Simulation summary

Crystal  Symmetry  System  Functional  Remark  Result  experiment
cubic Au3Cr  Pm-3m, cubic  -  DFT-PBEsol  -  cell volume per atom 16.5 Å³ per atom  -
orthorhombic Zr2Si3C5  Imm2, orthorhombic  -  PET-OMat-S (machine-learned potential)  -  incompressibility 173 GPa  -
stannite SnAg2ZnTe4  -  -  r²SCAN+rVV10  -  computed energy gap 0.00 eV  -
BaPdLi2  R-3m  -  hybrid DFT (HSE06)  -  computed energy gap 0.00 eV  -
γ-Rh2SrAs2  -  under uniaxial strain of +3.6% in the [001] direction  MS2  -  cell volume per atom 19.9 Å³ per atom  -
hexagonal PtLuP  P-6m2, hexagonal  same cell size and shape as YPtP  PET-OMAD-S (machine-learned potential)  without LO-TO splitting  highest Γ-point phonon frequency 320 cm⁻¹  -
rhombohedral SnMgPb2Te4  R3m, rhombohedral  +2% (11-20) biaxial strain  DFT-PBEsol  -  energy relative to the unstrained structure 5.990 meV/atom; mean in-plane stress (negative in compression) 1.485 GPa  -
ZnSnSb2  I-42d  +3.6% biaxial strain in the (001) plane  DFT (r2SCAN)  -  lattice constant a 6.539 Å; c-axis length 12.23 Å; crystal density 5.433 g/cm³; mean nearest-neighbor separation 2.730 Å; shortest center-to-vertex distance in the Sn coordination polyhedron 2.862 Å; d_max from Sn to its first coordination shell 2.862 Å  unstrained ZnSnSb2 (I-42d): a = 6.284, c = 12.556 Å (295 K, powder XRD); unstrained ZnSnSb2 (chalcopyrite, I-42d): density = 5.752 g/cm³ (X-ray)